r2SCAN meta-GGA gives Sc2ZrZn (P4/mmm) a lattice parameter a of 3.239 Å and a unit-cell edge length c of 8.081 Å.
HSE06 hybrid DFT predicts that Ti at the Bi position (TiBi) (site 1 of 2) in Sr2Bi2O7 (Imma) (1 in every 8 substituted) has a lattice parameter a of 7.707 Å, a lattice parameter b of 10.75 Å, a unit-cell edge length c of 7.833 Å, a ⟨d⟩ from the doped site to its 6 NNs of 1.989 Å and a volume change per atom of -1.601 %.
r2SCAN meta-GGA predicts that Hf at the Nb position (HfNb) in NbIr (P4/mmm) (1 in every 16 substituted) has a lattice parameter a of 2.874 Å, a unit-cell edge length c of 3.857 Å, a ⟨d⟩ from the doped site to its 12 NNs of 2.867 Å and a volume change per atom of 0.571 %.
r2SCAN meta-GGA gives Hf at the Zr position (HfZr) (13-fold site) in Zr4MoIn3 (P4/mmm) (1 in every 16 substituted) a lattice parameter a of 3.371 Å, a unit-cell edge length c of 15.06 Å, a ⟨d⟩ from the doped site to its 13 NNs of 3.090 Å and a volume change per atom of -0.139 %.
r2SCAN meta-GGA gives ordered YAs0.5Sb0.5 (R-3m) a lattice parameter a of 4.240 Å and a unit-cell edge length c of 20.97 Å.
r2SCAN meta-GGA gives VCr2Mn3 (P4/mmm) (remark: doubtful: the cells may be in different spin or electronic states, so their differences needn't come from the stated change) a lattice parameter a of 2.812 Å, a unit-cell edge length c of 8.442 Å, a density of 7.955 g/cm³, an average nearest-neighbor distance of 2.431 Å and a mean Cr–neighbor distance (8 nearest neighbors) of 2.426 Å.
r2SCAN meta-GGA predicts that Zn at the Ge position (ZnGe) in Cu2GeTe3 (Cm) (1 in every 5 substituted) has a lattice parameter a of 7.320 Å, a lattice parameter b of 12.67 Å, a unit-cell edge length c of 4.207 Å, a ⟨d⟩ from the doped site to its 4 NNs of 2.637 Å and a volume change per atom of -0.867 %.
r²SCAN+D3(BJ) predicts that O substituting for S in Ca2SCl2 (R-3m) (1 in 7) has a lattice parameter a of 3.995 Å, a unit-cell edge length c of 27.01 Å, a ⟨d⟩ from the doped site to its 6 NNs of 2.623 Å and a volume change per atom of -2.646 %.
r2SCAN meta-GGA gives Pd substituting for Au in La2AuIn8 (P4/mmm) (1 in 4) a lattice parameter a of 4.805 Å, a unit-cell edge length c of 12.38 Å, a ⟨d⟩ from the doped site to its 8 NNs of 2.806 Å and a volume change per atom of -0.668 %.
r2SCAN meta-GGA predicts that Cl substituting for Se in Ca4N2Se (Cmcm) (1 in 4) has a lattice parameter a of 3.715 Å, a lattice parameter b of 12.21 Å, a unit-cell edge length c of 12.25 Å, a ⟨d⟩ from the doped site to its 8 NNs of 3.109 Å and a volume change per atom of -0.009 %.
When In7Te10 (R32) is measured, a = 14.873, c = 18.91 Å (diffraction). r2SCAN meta-GGA gives In7Te10 (R32) a lattice parameter a of 15.27 Å and a unit-cell edge length c of 19.21 Å.
r2SCAN meta-GGA predicts that Cd4HgSeTe4 (Cm) has a lattice parameter a of 7.921 Å, a lattice parameter b of 22.94 Å and a unit-cell edge length c of 4.594 Å.